First-principles data

* FeLa2LiO6 [R-3], -3% biaxial strain in the (11-20) plane, other dimensions held: HSE (remark: not the ground state) total magnetic moment per atom 0.3 μB per atom
* Cu2Si2U [P4/nmm]: GGA-PBEsol total magnetic moment per atom 0.4 μB per atom; vs experiment: Cu2Si2U (I4/mmm): saturation moment per atom = 0.31 μB (single crystal, 4.2 K, magnetisation)
* Co2Fe3MnPd2 [Amm2], at 15 GPa: SOGGA11 (remark: doubtful) total magnetic moment per atom 1.0 μB per atom
* GdO3Ti [P63/mmc]: DFT-LDA total magnetic moment per atom 1.4 μB per atom; vs experiment: GdO3Ti (Pnma): saturation moment per atom = 1.2 μB (single crystal, magnetometry)
* K2CrSi3O9 [P1]: r²SCAN total magnetic moment per atom 0.1 μB per atom
* CuMgO6Zn4 [P3]: HSE total magnetic moment per atom 0.1 μB per atom
* Al6CrHf [P4/mmm], spins 120° spiral: GGA-PBEsol total magnetic moment per atom 0.0 μB per atom
* DyHO2 [P21/m]: TASK total magnetic moment per atom 1.2 μB per atom